Formula	Space group	Functional	Mean atomic volume [Å^3/atom]	experiment
CsInTe2	I4/mcm	r²SCAN+rVV10	39.0	CsInTe2 (C2/c): volume = 42.56 Å³/atom (293 K, diffraction)
Nb$_2$InN	P6$_3$/mmc	r2SCAN meta-GGA	15.6	-
Ba6Mg11F34	P-1	r2SCAN meta-GGA	13.2	volume = 13.25 Å³/atom (diffraction)
BiAsO$_3$	P2$_1$/c	r²SCAN+D4	15.1	-
MoO3-II	P21/m	r²SCAN+D4	12.6	MoO3 (Pnma): volume = 12.69 Å³/atom (diffraction)
HgIn$_2$Te$_4$	P2$_1$2$_1$2$_1$	r²SCAN+rVV10	35.2	HgIn2Te4 (I-4): volume = 33.81 Å³/atom (diffraction)
Gd$_2$RuN$_3$	Immm	r2SCAN meta-GGA	13.6	-
Co2Ni5Pd	P4/mmm	r2SCAN meta-GGA	11.2	-
AlSnF5	P212121	r2SCAN meta-GGA	13.4	-
PtZn$_4$	Cm	r2SCAN meta-GGA	14.6	-
Ta3H2	Cccm	r²SCAN+rVV10	11.7	-
NaTaS2	P63/mmc	r2SCAN meta-GGA	17.7	-
CaYOsIr$_3$	R3m	r2SCAN meta-GGA	17.8	-
TlAg$_4$In$_3$S$_8$	P$\bar{4}$m2	r²SCAN+rVV10	24.4	-
Co2AlRh3S8	R3m	r²SCAN+rVV10	16.6	-
MgHfO2	R3m	r2SCAN meta-GGA	10.7	-
Na$_2$SnCl$_4$	Fmm2	r²SCAN+rVV10	26.0	-
tin selenide	Pnma	HSE06+D3	25.2	SnSe (Fm-3m): volume = 27.27 Å³/atom (diffraction)
DyZnGa	Pnma	r2SCAN meta-GGA	19.7	-
PdPtSe$_3$	P2/c	r²SCAN+rVV10	23.5	-
LiCo$_2$Ga$_3$	P$\bar{3}$m1	r2SCAN meta-GGA	12.0	-
Cu(BF4)F	P4/n	r²SCAN+U+rVV10	10.5	-
GaV2O4F	C2/m	r²SCAN+U	11.7	-
WMo$_3$Te$_8$	R3m	r²SCAN+rVV10	25.9	-
ReTcO$_6$	P4/mmm	r2SCAN meta-GGA	13.1	-
YTaRu$_4$Sn$_2$	R$\bar{3}$m	r2SCAN meta-GGA	16.8	-
Bi2PtTe4	R-3m	r²SCAN+D4	30.1	-
In$_2$GeO$_2$N$_2$	Imma	r²SCAN+rVV10	12.2	-
ZrTiNb$_2$O$_6$N$_2$	P$\bar{1}$	r2SCAN meta-GGA	10.9	-
Ga2GeO5	P-1	r2SCAN meta-GGA	10.6	-
Lu$_5$BiPtSn$_5$O$_{21}$	P$\bar{3}$m1	r2SCAN meta-GGA	12.5	-
Ba$_3$PbO	P6$_3$/mmc	r2SCAN meta-GGA	33.6	Ba3PbO (Pm-3m): volume = 32.54 Å³/atom (diffraction)